First-principles data

Crystal  Space group  System  Theory  Remark  Result  experiment
BaCa3Se4  Cmmm  on the lattice of BaCa3S4  GGA-PBEsol  -  bulk elastic modulus 77 GPa  -
SC16 gallium arsenide  -  -  r²SCAN  -  isotropic aggregate VP 4.859 km/s; transverse elastic wave velocity in the polycrystal 2.973 km/s; Debye temperature from elastic constants 353.7 K  GaAs (F-43m): longitudinal speed of sound = 5.24 km/s, transverse speed of sound = 3.35 km/s (single crystal, 300 K, piezoelectrically active shear mode); GaAs (zincblende, F-43m): Debye temperature = 344 K (300 K)
orthorhombic Cs2PbTe2  Ibam  ε_biax = -1.2% in the (001) plane  r²SCAN+rVV10  -  calculated VBM–CBM gap 1.89 eV  -
orthorhombic Br3F  Cmc21  at 4 GPa  HSE06+D3  -  CBM effective mass 0.49 mₑ  -
CaCu2O3  Pmmn  -  GGA-PBEsol  -  average volume per atom 12.1 Å³ per atom  -
ZnGa4As4S  R3m  -  EV93  -  CBM effective mass 0.08 mₑ  -
LaNiO3  R-3c  -  SevenNet-0 (machine-learned potential)  -  average volume per atom 11.7 Å³ per atom  volume = 11.25 Å³/atom (diffraction)
NiPd2CuSn4  C2/m  +2.4% uniaxial strain along [001], other dimensions held  HSE  -  N(E) within ~0.2 eV of EF 0.338 states/eV per atom; energy relative to the unstrained structure 4.367 meV/atom; applied uniaxial stress (σ > 0 for tension) 2.938 GPa  -
cubic Sr2TiSnO6  Fm-3m  -  GGA-PBEsol  doubtful  hole effective mass (harmonic mean over directions) 1.084 mₑ  -
AgGaSnSe4  Imma  -  PET-OMat-S (machine-learned potential)  -  G_VRH 16.17 GPa; E_Hill 44.07 GPa; ν_VRH 0.362; isotropic aggregate VP 3.614 km/s; transverse elastic wave velocity in the polycrystal 1.680 km/s; Debye temperature from elastic constants 191.8 K  -
tetragonal Nb2VPt  P42/mmc  AFM, alternating (110) planes  r²SCAN  -  net spin moment 0.00 μB/atom  -
C49 zirconium disilicide  -  ε_biax = +2% in the (010) plane  GGA-PBEsol  -  average volume per atom 16.7 Å³ per atom  unstrained ZrSi2 (Cmcm): volume = 16.79 Å³/atom (diffraction)